Computed values

r²SCAN+rVV10 run on potassium lead selenide KPb15Se16 (Im-3m) finished: energy of formation = -0.69 eV per atom
r²SCAN run on copper gallium telluride CuGa2Te4 (I-4) finished: energy of formation = -0.30 eV per atom
r²SCAN run on intermetallic ScAg3Zn8 (P3m1) finished: energy of formation = -0.14 eV per atom
r²SCAN run on Cu2CdSnTe2Se2 (Fmm2) finished: energy of formation = -0.35 eV per atom
r²SCAN+rVV10 run on magnesium antimonide Mg3Sb2 (P-3m1) finished: energy of formation = -0.49 eV per atom [observed: formation enthalpy = -240 kJ/mol, or -0.49 eV/atom (298 K, thermochemical tables)]
r²SCAN run on calcium palladium silicide Ca3Pd7Si4 (C2/m) finished: energy of formation = -0.79 eV per atom
HSE06 run on manganese platinum chromium oxide Mn16PtCr7O32 (P-1) finished: energy of formation = -2.02 eV per atom
r²SCAN run on K3GdF6 (P21/c) finished: energy of formation = -3.54 eV per atom